First-principles data

[DFT (r2SCAN)] tetragonal LaFeGaAl2 intermetallic (#123): computed electronic band gap = 0.00 eV
[hybrid DFT (HSE06)] tetragonal GeS (#129): computed electronic band gap = 1.15 eV [observed: GeS (Pnma): band gap = 1.59 eV (single crystal, room-temperature absorption)]
[hybrid DFT (HSE06)] cubic silver tantalum selenide (Ag3TaSe4) (#215): computed electronic band gap = 2.50 eV
[r2SCAN+rVV10] triclinic C6H12N4OS (#2): computed electronic band gap = 2.82 eV
[DFT (r2SCAN)] La2Pd3CuSn4 (P-4m2): computed electronic band gap = 0.00 eV
[hybrid DFT (HSE06)] tetragonal vanadium rhodium antimonide (V4Rh5Sb5) (#82): computed electronic band gap = 1.25 eV
[hybrid DFT (HSE06)] orthorhombic C7H8N4 (#18): computed electronic band gap = 5.52 eV
[hybrid DFT (HSE06)] cubic strontium chromium tantalum oxide (Sr4CrTa3O12) (#229): computed electronic band gap = 0.00 eV
[hybrid DFT (HSE06)] monoclinic AgO3Se (#12): computed electronic band gap = 1.61 eV
[hybrid DFT (HSE06)] monoclinic sodium uranium titanium sulfide (Na2UTi2S6) (#12): computed electronic band gap = 1.05 eV
[r2SCAN+rVV10] monoclinic C17H16BrNO (#4): computed electronic band gap = 2.60 eV
[DFT (r2SCAN)] orthorhombic scandium rhodium silicide (ScRh4Si2) (#62): computed electronic band gap = 0.00 eV
[hybrid DFT (HSE06)] monoclinic C21H17AsO (#4): computed electronic band gap = 3.23 eV
[DFT (r2SCAN)] monoclinic Pd5Sn7 intermetallic (#5): computed electronic band gap = 0.00 eV
[hybrid DFT (HSE06)] monoclinic GaGe2NdO7 (#14) (remark: 4f levels left out): computed electronic band gap = 4.97 eV
[hybrid DFT (HSE06)] monoclinic sodium scandium protactinium telluride (Na3ScPa2Te6) (#12): computed electronic band gap = 0.00 eV
[hybrid DFT (HSE06)] C4H4AgF4N2NbO (Cmce): computed electronic band gap = 2.77 eV
[hybrid DFT (HSE06)] monoclinic C4H10Cl4S2Te (#4): computed electronic band gap = 3.13 eV
[DFT (r2SCAN)] monoclinic Ba2Sr6Ca intermetallic (#12): computed electronic band gap = 0.00 eV
[hybrid DFT (HSE06)] orthorhombic strontium titanium osmium oxide (Sr4TiOsO8) (#65): computed electronic band gap = 0.76 eV
[hybrid DFT (HSE06)] tetragonal strontium silver tin germanide (Sr2Ag4Sn3Ge) (#115): computed electronic band gap = 0.00 eV
[DFT (r2SCAN)] hexagonal strontium nickel zinc arsenide (Sr2NiZn2As3) (#194): computed electronic band gap = 0.00 eV
[hybrid DFT (HSE06)] RbLaCu2P2 (P-3m1): computed electronic band gap = 0.00 eV
[DFT (r2SCAN)] orthorhombic ordered SrGa0.25Al0.75 (#25): computed electronic band gap = 0.00 eV
[DFT (r2SCAN)] tetragonal titanium iridium zinc boride (Ti2Ir5ZnB2) (#127): computed electronic band gap = 0.00 eV
[DFT (r2SCAN)] La2Zn3AlGe4 (P-4m2): computed electronic band gap = 0.00 eV
[DFT (r2SCAN)] MgZnSi2P4 (I-4): computed electronic band gap = 1.60 eV
[hybrid DFT (HSE06)] triclinic Ga2MnS3Se (#1): computed electronic band gap = 3.25 eV
[DFT (r2SCAN)] orthorhombic GeO4Sr2 (#40): computed electronic band gap = 3.97 eV
[DFT (r2SCAN)] orthorhombic Mg6Au5Sn intermetallic (#71): computed electronic band gap = 0.00 eV
[hybrid DFT (HSE06)] monoclinic AmSSe (#14): computed electronic band gap = 0.00 eV
[DFT (r2SCAN)] orthorhombic lithium zinc rhodium fluoride (Li2ZnRhF8) (#65): computed electronic band gap = 0.37 eV